First-principles data

| crystal | space group | system | functional | remark | result | experiment |
|---|---|---|---|---|---|---|
| Bi2SeTe2 | - | sheet, -2% uniaxial strain in its plane, at right angles to a shortest lattice vector | PBE | - | mean electron mass 0.10 m_e | - |
| ZnIn2Te4 | I-4 | +0.8% biaxial strain in the (001) plane | PBE | - | lattice constant a 6.299 Å; lattice constant c 12.52 Å; density 5.383 g/cm³; mean distance to the nearest neighbour 2.747 Å; shortest distance from Te to its first shell of neighbours 2.704 Å; longest distance from Te to its first shell of neighbours 2.854 Å | unstrained ZnIn2Te4 (defect chalcopyrite, I-4): a = 6.122, c = 12.24 Å (298 K), density 5.83 g/cm³ |
| YTaC₂ | R3̄m | - | LDA | - | density of states at the Fermi level 0.166 states/eV per atom; mean Fermi velocity 5.619 10⁵ m/s | - |
| berlinite-type BPO₄ | - | +2% equibiaxial strain in (0001) | MACE-MPA-0 (machine-learned potential) | - | volume 10.4 Å³/atom | unstrained BPO4 (P3121): volume 9.48 Å³/atom (diffraction) |
| Zn4TeSe3 | P-43m | - | PBEsol | - | calculated smallest direct gap 0.994 eV | - |
| PbSiGe₂ | P3m1 | 1.5 GPa | PBE | - | lattice constant a 4.162 Å; lattice constant c 7.013 Å; density 6.008 g/cm³; mean distance to the nearest neighbour 2.499 Å; shortest distance from Ge to its first shell of neighbours 2.416 Å; longest distance from Ge to its first shell of neighbours 2.745 Å | - |
| ZnSiO₃ | R32 | - | PBE | - | energy of formation -2.02 eV/atom | ZnSiO3 (phase not stated): formation enthalpy -294.6 kcal/mol, or -2.555 eV/atom (298 K) |
| Al₃GaP₂As₂ | Fmm2 | - | PBE | - | energy of formation -0.51 eV/atom | - |
| TaVO5 | Pm | on the lattice of TaNbO5 | BLYP | - | hole mass (harmonic mean over directions) 2.731 m_e | - |
| ordered Ga₀.₂₅In₀.₇₅N | Pm | - | PBEsol | - | volume 14.4 Å³/atom | - |
| InAgP₂O₆ | C2 | - | PBE+D3(BJ) | - | mean electron mass 0.45 m_e | - |
| CdInAlO₄ | Imma | - | MACE-MPA-0 (machine-learned potential) | without LO-TO splitting | top optical phonon 628 cm-1 | - |
| ordered W₀.₅Mo₀.₅Te₂ | P6̄m2 | - | rev-vdW-DF2 | - | shear modulus (Hill average) 32.13 GPa; Young's modulus (Hill average) 76.15 GPa; elastic constant C11 129.8 GPa; elastic constant C12 28.42 GPa; elastic constant C13 11.88 GPa | - |
| MgTiO₃ | C2/m | +3% equibiaxial strain in (001) | rigid-ion Morse (force field) | - | energy relative to the unstrained cell 12.91 meV/atom; mean in-plane stress, positive in tension 6.390 GPa | - |
| Au₆GaAlF₁₂ | R3̄m | 20 GPa | HSE06@PBE | - | calculated smallest direct gap 1.436 eV | - |
| AuAgGa₂ | Fm3̄m | - | PBEsol | - | density of states within about 0.2 eV of the Fermi level 0.378 states/eV per atom; mean Fermi velocity 11.19 10⁵ m/s | - |
| Pb2ZrTiO6 | I4mm | +2% biaxial strain in the (001) plane | PBEsol | - | lattice constant a 5.774 Å; lattice constant c 8.127 Å; density 7.960 g/cm³; mean distance to the nearest neighbour 2.064 Å; shortest distance from Zr to its first shell of neighbours 1.942 Å; longest distance from Zr to its first shell of neighbours 2.256 Å | - |
| NbRh | Pmma | +4.5% shear strain between [010] and [100] | r2SCAN | - | mean distance to the nearest neighbour 2.689 Å; shortest distance from Nb to its first shell of neighbours 2.689 Å; longest distance from Nb to its first shell of neighbours 3.011 Å | - |
| Nb₄AlN₃ | P6₃/mmc | - | PBEsol | - | energy of formation -1.02 eV/atom | - |
| Hf3ZrO8 | P-4m2 | -1.6% biaxial strain in the (100) plane | PBEsol | - | lattice constant c 10.14 Å; density 9.722 g/cm³; mean distance to the nearest neighbour 2.074 Å; shortest distance from Zr to its first shell of neighbours 2.064 Å; longest distance from Zr to its first shell of neighbours 2.094 Å; strain normal to the (100) plane 1.329 % | - |
| Hf₃N₂ | R3m | (0001) in-plane biaxial strain of +1.5%, no out-of-plane cell relaxation | MACE-MPA-0 (machine-learned potential) | - | energy relative to the unstrained cell 9.588 meV/atom; mean in-plane stress, positive in tension 7.131 GPa | - |
| MnFe₂Ge | R3̄m | -3% equibiaxial strain in (0001) | PBE | doubtful | net moment 0.00 μB/atom | unstrained MnFe2Ge (alloy, P63/mmc): saturation moment per atom 1.275 μB (10 K, SQUID magnetometry up to 5 T) |
| Ga₂AlPAs₂ | Cm | - | PBEsol | - | mean electron mass 0.09 m_e | - |
| W₃Ni₂Al₄ | C222 | 5 GPa | PBEsol | - | density of states within about 0.2 eV of the Fermi level 0.717 states/eV per atom | - |